Task: estimate the PBE result for Ta₂NbCN₂ [Cm, #8] (ordered Cm structure with 56% unlike-atom pairs).
Answer: density 11.61 g/cm³, mean distance to the nearest neighbour 2.098 Å, lattice constant a 10.52 Å, lattice constant b 5.875 Å, lattice constant c 5.263 Å and β of the conventional cell 119.5 °

Task: estimate the SevenNet-l3i5 (machine-learned potential) result for Mn3ZnC [Pm-3m].
Answer: volume 12 Å³/atom

Task: estimate the MEAM (force field) result for L10 NiFe [P4/mmm].
Answer: lowest optical phonon at the zone centre (negative if imaginary) 158.0 cm⁻¹

Q: What does r2SCAN give for LuPdIn [P6̄2m, #189] (ε_biax = -2% in the (0001) plane)?
A: The lattice constant a is 7.474 Å, the lattice constant c is 3.812 Å, the density is 10.70 g/cm³, the mean distance to the nearest neighbour is 2.821 Å, the shortest distance from In to its first shell of neighbours is 2.727 Å and the longest distance from In to its first shell of neighbours is 2.801 Å.
In the lab, unstrained LuPdIn (P-62m) shows a = 7.62, c = 3.692 Å (room-temperature powder XRD).

Task: estimate the PBE+U result for Rb2Ni6O7 [Pnnm].
Answer: volume 13 Å³/atom

Task: estimate the MACE-MPA-0 (machine-learned potential) result for HgPBr [Cm, #8] (remark: doubtful: it includes the strain energy of another functional's geometry).
Answer: formation energy -0.1 eV/atom

Q: What does PET-OMat-S (machine-learned potential) give for ReO3-type titanium trifluoride?
A: The volume is 15 Å³/atom.
As measured, TiF3 (R-3c) has a volume of 14.53 Å³/atom (diffraction).

Q: What does SevenNet-l3i5 (machine-learned potential) give for manganese bismuth [P6₃/mmc, #194] (ε_biax = +2.4% in the (0001) plane)?
A: The volume is 24 Å³/atom.
Experimentally, unstrained MnBi (P63/mmc) has a volume of 24.50 Å³/atom (diffraction).

Q: What does PBEsol give for orthorhombic copper germanium selenide?
A: The density of states within about 0.4 eV of the Fermi level is 0.192 states/eV per atom.

Q: What does rev-vdW-DF2 give for rock-salt SnSe [Fm-3m]?
A: The volume is 27 Å³/atom.
Experiment gives SnSe (Fm-3m) a volume of 27.27 Å³/atom (diffraction).

Q: What does PBE give for an atomically thin sheet of SnCrTe₃?
A: The magnetic moment is 0.6 μB/atom.

Task: estimate the MACE-MPA-0+D3(BJ) (machine-learned potential) result for Sr6PbSnO2 [P4/mmm].
Answer: formation energy -1.6 eV/atom

Q: What does EAM (force field) give for FeCoPtNi₅ [P4/mmm, #123] (uniaxial [110] strain of +2.4%)?
A: The volume is 11 Å³/atom.

Task: estimate the PBE result for Sr2PbTi3O9 [P4/mmm].
Answer: electron effective mass 0.63 m_e

Task: estimate the GFN1-xTB (tight binding) result for zinc blende Sn₀.₅Ge₀.₅.
Answer: volume 28 Å³/atom

Task: estimate the PBEsol result for V₄Co₄N [Imm2, #44] (uniaxial [010] strain of -1%).
Answer: density of states within about 0.2 eV of the Fermi level 1.184 states/eV per atom, spin polarisation near the Fermi level -9.69 %, largest spin moment on one atom 0.368 μB, energy relative to the unstrained cell 0.359 meV/atom and uniaxial stress, positive in tension -0.886 GPa

Task: estimate the PBE result for Ga₃Al₂BN₆ [P3m1, #156] (constrained to the Sc₃Al₂BN₆ lattice).
Answer: electron effective mass 0.18 m_e

Task: estimate the PBE result for CsPbClI2 [Pmmm] (at 3 GPa).
Answer: lattice constant a 4.342 Å, lattice constant b 5.486 Å, lattice constant c 8.269 Å, density 5.306 g/cm³, mean distance to the nearest neighbour 3.158 Å and shortest distance from Pb to its first shell of neighbours 2.743 Å

Task: estimate the PBE+U result for Sr3MgCoO6 [R-3c] (no spin) (remark: doubtful: it includes the strain energy of another functional's geometry).
Answer: energy relative to the ferromagnetic start -895.4 meV per Co atom

Q: What does PET-OMat-S (machine-learned potential) give for Fe₄C [P4̄3m, #215]?
A: The formation energy is 0.5 eV/atom.

Task: estimate the PBE result for HfZrTi₂Si₄ [Pm, #6] (uniaxial [001] strain of -1.5%).
Answer: density of states within about 0.2 eV of the Fermi level 0.290 states/eV per atom, energy relative to the unstrained cell 1.890 meV/atom and uniaxial stress, positive in tension -2.529 GPa

Q: What does LDA give for SbNbO4 [Pna21] (-1% biaxial strain in the (001) plane)?
A: The calculated band gap is 2.5 eV.
When unstrained SbNbO4 (Pna21) is measured, the band gap is 3.1 eV (powder, diffuse reflectance).

Q: What does PBEsol give for ZrZn₂Ga [P4/mmm, #123]?
A: The elastic Debye temperature is 410.1 K.

Q: What does PBE give for pyrolusite (manganese dioxide) (ε_biax = -1% in the (100) plane)?
A: The density of states within about 0.2 eV of the Fermi level is 0.183 states/eV per atom, the largest spin moment on one atom is 2.494 μB, the energy relative to the unstrained cell is 0.980 meV/atom and the mean in-plane stress, positive in tension is -1.764 GPa.
When unstrained MnO2 (P42/mnm) is measured, the ordered moment is 2.34 μB (for Mn).

Task: estimate the GFN1-xTB (tight binding) result for ordered In₀.₇₅Ga₀.₂₅N [P3m1, #156] (ε_biax = +1.2% in the (101̄0) plane).
Answer: energy relative to the unstrained cell 2.031 meV/atom and mean in-plane stress, positive in tension 1.662 GPa

Q: What does PET-MAD-S 1.6+D3(BJ) (machine-learned potential) give for Cs₂SnBr₃I₃ [Fmm2, #42]?
A: The volume is 39 Å³/atom.

Task: estimate the PBE result for LaAlNb₂O₈ [Cm, #8].
Answer: formation energy -2.8 eV/atom

Task: estimate the LDA result for PbGeO₂ [Cm, #8] (remark: doubtful: it includes the strain energy of another functional's geometry).
Answer: formation energy -1.2 eV/atom

Q: What does PBEsol give for an atomically thin sheet of GeAsSe?
A: The electron affinity is 4.0 eV.

Q: What does MACE-MPA-0+D3(BJ) (machine-learned potential) give for W3MoTeSe7 [Pm] (-1.5% biaxial strain in the (001) plane)?
A: The energy relative to the unstrained cell is 6.729 meV/atom and the mean in-plane stress, positive in tension is -3.464 GPa.

Q: What does PBE give for fluorite-type PtGa₂ [Fm3̄m, #225] (ε_biax = +1.6% in the (001) plane) (remark: without LO-TO splitting)?
A: The highest zone-center phonon is 171 cm-1.

Task: estimate the PBEsol result for Pb2SSe [P3m1] (remark: doubtful).
Answer: mean electronic relative permittivity 10.83 and long-wavelength refractive index (mean over directions) 3.291